With r2SCAN meta-GGA, we obtain for CaAu4P2 (space group R-3m) a calculated electronic band gap of 0.00 eV.
Calculations on orthorhombic HfTaSi (space group Ima2) with r²SCAN+SOC yield an E_form of -0.69 eV atom⁻¹.
Calculations on orthorhombic InAg2Bi (space group Pmmn) with BEEF-vdW (remark: doubtful: it relaxed to a cell whose proportions differ from the given one's by over 8%) yield a mean atomic volume of 25.2 Å^3/atom.
Calculations on CdZn2In2O6 (space group R3m) (-1.5% biaxial strain in the (11-20) plane) with HSE06 hybrid DFT yield a lowest optical phonon frequency at Γ (imaginary shown as negative) of 43.91 cm⁻¹.
Calculations on InAl4As2Sb3 (space group Cm) (+2% uniaxial strain along [010]) with r2SCAN meta-GGA yield a mean atomic volume of 27.9 Å^3/atom.
With HSE06 hybrid DFT, we obtain for orthorhombic Pb4SnS3TeSe (space group Imm2) an E_form of -0.48 eV atom⁻¹.
With DFT (PBEsol), we obtain for trigonal MgPb3Sn2Se6 (space group P3m1) (strained +5.4% in shear between [11-20] and [1-100]) a lowest optical phonon frequency at Γ (imaginary shown as negative) of 27.22 cm⁻¹.
With GFN1-xTB (tight binding), we obtain for omega-titanium a mean atomic volume of 18.3 Å^3/atom. Measurements on Ti (P63/mmc) find a volume of 17.66 Å³/atom (diffraction).
With r²SCAN0, we obtain for orthorhombic cesium cyanide (space group Pmmn) a calculated electronic band gap of 7.46 eV.
Calculations on hexagonal SrPdSb (space group P-6m2) (+3% strain along [1-100], no Poisson relaxation) with PET-OMAD-S (machine-learned potential) (remark: without LO-TO splitting) yield a highest Γ-point phonon frequency of 176 cm⁻¹.
With WC, we obtain for orthorhombic CoNiB2 (space group Amm2) (remark: doubtful: it includes the strain energy of another functional's geometry) an E_form of -0.35 eV atom⁻¹.
Calculations on trigonal Cd2ZnS2Te (space group P3m1) with DFT (PBEsol) yield a lowest optical phonon frequency at Γ (imaginary shown as negative) of 30.47 cm⁻¹.
Calculations on tetragonal Ti2CuGe (space group P4/mmm) with PET-OMat-S (machine-learned potential) yield an elastic constant C44 of 94.34 GPa, an isotropic Poisson ratio (VRH) of 0.327, a longitudinal acoustic velocity (polycrystalline average) of 5.422 km s⁻¹, an isotropic aggregate V_S of 2.748 km s⁻¹ and a Debye temperature from elastic constants of 372.6 K.
With DFT (PBEsol), we obtain for monoclinic ZnGe4O9 (space group C2) a lowest optical phonon frequency at Γ (imaginary shown as negative) of -78.44 cm⁻¹, a ⟨ε_∞⟩ of 3.989 and a zero-frequency electronic refractive index (directional average) of 1.997.
Calculations on monoclinic Ta2Cu (space group P21/m) with DFT-LDA yield a DOS near E_F (about ±0.2 eV) of 0.863 states/eV per atom.
With PET-MAD-S 1.6 (machine-learned potential), we obtain for tetragonal CaAuMgSi2 (space group I-4m2) a lowest optical phonon frequency at Γ (imaginary shown as negative) of 93.06 cm⁻¹.
With DFT (PBEsol), we obtain for HfNb2N3 (space group P-6m2) an E_form of -1.47 eV atom⁻¹.
With r2SCAN meta-GGA, we obtain for LN-type zinc metastannate a lattice parameter a of 5.270 Å, a c lattice constant of 14.02 Å, a D_calc of 6.857 g cm⁻³ and a mean nearest-neighbour distance of 2.002 Å. Measurements on it find a = 5.262, c = 14.003 Å (powder).
Calculations on hexagonal copper monosulfide (space group P63mc) ((0001) biaxial strain, ε = -1.2%) with HSE06 hybrid DFT yield a mean atomic volume of 17.3 Å^3/atom. In the lab, unstrained CuS (P63/mmc) shows a volume of 17.01 Å³/atom (diffraction).
Calculations on tetragonal MoPt8 (space group I4/mmm) with r2SCAN meta-GGA yield a D_calc of 20.04 g cm⁻³, a mean nearest-neighbour distance of 2.728 Å, a lattice parameter a of 8.375 Å, a c lattice constant of 3.914 Å and an average Mo-site bond length (12 nearest neighbors) of 2.741 Å.
With r2SCAN meta-GGA, we obtain for MoNiAl2 (space group Fm-3m) (+3% biaxial strain in the (001) plane, other dimensions held) (remark: doubtful) an E_strain of 26.14 meV/atom.
Calculations on CaY2Ag2Au (space group I4mm) with OFR2 yield an E_form of -0.49 eV atom⁻¹.
With DFT (PBEsol), we obtain for orthorhombic WPt2Ni (space group Pmmm) a lowest optical phonon frequency at Γ (imaginary shown as negative) of 100.0 cm⁻¹, an electron-phonon coupling constant λ of 0.279 and a mean free path l_e of conduction electrons at room temperature of 8.802 nm.
Calculations on tetragonal WCo3Al2 (space group P4/mmm) ((001) biaxial strain, ε = +1.5%) with r²SCAN+rVV10 yield a DOS near E_F (about ±0.2 eV) of 0.442 states/eV per atom, an E_strain of 7.174 meV/atom and an average in-plane stress (tensile positive) of 6.262 GPa.
With GAM, we obtain for orthorhombic Pt3Au6ZnHg2 (space group Cmm2) ((100) biaxial strain, ε = +2%) a DOS near E_F (about ±0.4 eV) of 0.340 states/eV per atom, an E_strain of 3.635 meV/atom and an average in-plane stress (tensile positive) of 1.698 GPa.
Calculations on TaIr (space group P4/mmm) (+1.5% uniaxial strain along [100]) with DFT-LDA yield a lowest optical phonon frequency at Γ (imaginary shown as negative) of 127.0 cm⁻¹.
Calculations on tetragonal CdAg2TiS4 (space group I-4) with MACE-MPA-0 (machine-learned potential) yield a lowest optical phonon frequency at Γ (imaginary shown as negative) of 43.65 cm⁻¹.
Calculations on AlGaN2 (space group Pmc21) with vdW-DF3-opt2 yield a calculated electronic band gap of 2.89 eV.
Calculations on Ba2TeSe2S (space group P1) with r2SCAN meta-GGA (remark: doubtful: the k-mesh, or the interpolation on it, may be too coarse) yield an effective mass of electrons of 0.05 m₀.
Calculations on rhombohedral La2VNiO6 (space group R-3) with DFT (PBEsol) (remark: not the ground state) yield an E_form of -2.69 eV atom⁻¹.
With PET-OMat-S (machine-learned potential), we obtain for Zr3PtGa5 (space group P-62m) an elastic constant C44 of 74.99 GPa, an isotropic Poisson ratio (VRH) of 0.332, a longitudinal acoustic velocity (polycrystalline average) of 4.499 km s⁻¹, an isotropic aggregate V_S of 2.255 km s⁻¹ and a Debye temperature from elastic constants of 288.1 K.
Calculations on B11 TiAg (space group P4/nmm) (+2.4% uniaxial strain along [110], other dimensions held) with DFT-LDA yield a calculated electronic band gap of 0.00 eV.